{"compound": "tetragonal In5RhLu", "space_group": "P4/mmm", "method": "MACE-MPA-0 (machine-learned potential)", "volume [Å³/atom]": 23}
{"compound": "α-tetrathiafulvalene (C6H4S4)", "space_group": "P21/c", "system": "+1.5% biaxial strain in the (001) plane", "method": "rVV10", "volume [Å³/atom]": 14, "observed": "unstrained C6H4S4 (P21/c): volume 14.38 Å³/atom (290 K, diffraction)"}
{"compound": "triclinic C18H12AuS12", "space_group": "P-1", "method": "rVV10", "volume [Å³/atom]": 13, "observed": "volume 13.08 Å³/atom (300 K, diffraction)"}
{"compound": "monoclinic In2TlCsICl3", "space_group": "Pm", "method": "PBEsol", "volume [Å³/atom]": 36}